Computed values

According to r2SCAN meta-GGA, triclinic BaBi2O4 (P1) has a volume of 18.6 Å³ per atom. At the r2SCAN meta-GGA level, alpha-Be3N2 shows a volume of 6.7 Å³ per atom. In the lab, it shows a volume of 6.75 Å³/atom (diffraction). According to r2SCANh, triclinic Sr7Ag7CuHg(AsO4)8 (P1) has a volume of 14.8 Å³ per atom. At the r2SCAN meta-GGA level, cubic LaYCu6Ga4Rh4O24 (P23) shows a volume of 10.0 Å³ per atom.